| crystal | symmetry | case | theory | mean atomic volume [Å^3/atom] | experiment |
|---|---|---|---|---|---|
| trigonal MgZnSeS | P3m1 | - | r2SCAN+rVV10 | 22.6 | - |
| rhombohedral GeAs2Te4 | R-3m | spin-unpolarized | r2SCAN+rVV10 | 27.5 | - |
| K2Pb2Se3 | C2/c | - | r2SCAN+rVV10 | 33.0 | - |
| orthorhombic VMnB3 | Cmcm | - | r²SCAN | 8.0 | - |
| triclinic copper(II) chromate (CuCrO4) | P-1 | - | r2SCAN+U | 12.5 | - |
| rock-salt lead selenide | - | - | rev-vdW-DF2 | 29.3 | volume 28.71 Å³/atom (diffraction) |
| La2Au2Cd | P4/mbm | - | r²SCAN | 26.7 | - |
| rhombohedral barium manganate(V) (Ba3Mn2O8) | R-3m | - | r²SCAN | 15.6 | volume 15.53 Å³/atom (295 K, diffraction) |